According to DFT-PBE, rutile TiO2 (space group #136) (+2% uniaxial strain along [001], other dimensions held) (remark: without LO-TO splitting) has a highest Γ-point phonon frequency of 750 cm^-1. In the lab, unstrained TiO2 (rutile, P42/mnm) shows a highest zone-centre phonon of 826 cm⁻¹ (B2g, highest Raman-active mode).

At the DFT-PBE level, orthorhombic Fe9Pt2Ge (iron platinum germanide) (space group #65) shows an electronic density of states near the Fermi level (within about 0.4 eV) of 0.970 states/eV per atom, a spin polarization near EF of -39.50 % and a largest on-site spin moment of 2.652 μB.

At the DFT (r2SCAN) level, rhombohedral Hf4WC5 (hafnium tungsten carbide) (space group #166) (+2.4% uniaxial strain along [0001]) shows an electronic density of states near the Fermi level (within about 0.2 eV) of 0.164 states/eV per atom.

At the DFT-PBE level, monoclinic HfTiGeSi3 (space group #5) shows an electronic density of states near the Fermi level (within about 0.2 eV) of 0.344 states/eV per atom.

At the DFT-PBEsol level, monoclinic Al5BN3P3 (space group #8) (at 3 GPa) shows an average volume per atom of 13.5 Å3/atom.

At the DFT-PBE level, orthorhombic Ag5PS4Cl2 (space group #38) shows an average volume per atom of 22.2 Å3/atom. Experimentally, Ag5PS4Cl2 (Amm2) has a volume of 21.53 Å³/atom (diffraction).

According to DFT-PBE, trigonal Cu2InGaO4 (copper indium gallium oxide) (space group #164) (on the lattice of Cu2InAlO4) has an average nearest-neighbor distance of 1.907 angstrom and an average Ga-site bond length (6 nearest neighbors) of 2.041 angstrom.

According to DFT-PBE, tetragonal Mg4AlNbO8 (magnesium aluminum niobium oxide) (space group #82) has an a of 7.210 angstrom, a cell parameter along the c axis of 6.943 angstrom, a ρ of 3.175 g cm⁻³ and an average nearest-neighbor distance of 1.863 angstrom.

At the PBE+U level, orthorhombic NaVSiO4 (space group #63) shows a largest on-site spin moment of 1.910 μB.

According to DFT-PBEsol, cubic YCu2Er intermetallic (space group #225) (on the lattice of YCu2In) has a bulk modulus B of 120 GPa.

According to DFT-PBE, monoclinic Ni4Si3Ge (space group #6) (-1.2% biaxial strain in the (010) plane) has an electronic density of states near the Fermi level (within about 0.2 eV) of 0.280 states/eV per atom and an average in-plane stress (σxx + σyy)/2 (tensile > 0) of -1.733 GPa.

At the PBE+D3(BJ) level, K2FBr (space group Amm2) (at 8 GPa) shows a calculated direct gap Eg,dir of 4.327 eV.

According to WC, tetragonal Co2HfSi2 (cobalt hafnium silicide) (space group #139) has an average volume per atom of 13.0 Å3/atom.

At the DFT-PBE level, cubic GeSiO4 (space group #216) (at 5 GPa) shows a softest optical mode frequency at q = 0 (negative if unstable) of -172.4 cm^-1.

At the MACE-MPA-0 (machine-learned potential) level, a nanosheet of Sn2Pt2S4Te3Se (+3% uniaxial strain along a shortest lattice vector) shows a strain energy of 6.260 meV per atom and an in-plane uniaxial stress (+ tensile, − compressive) of 1.614 N/m.

According to SevenNet-l3i5 (machine-learned potential), hexagonal LiFe2Tl intermetallic (space group #194) has a softest optical mode frequency at q = 0 (negative if unstable) of 21.58 cm^-1.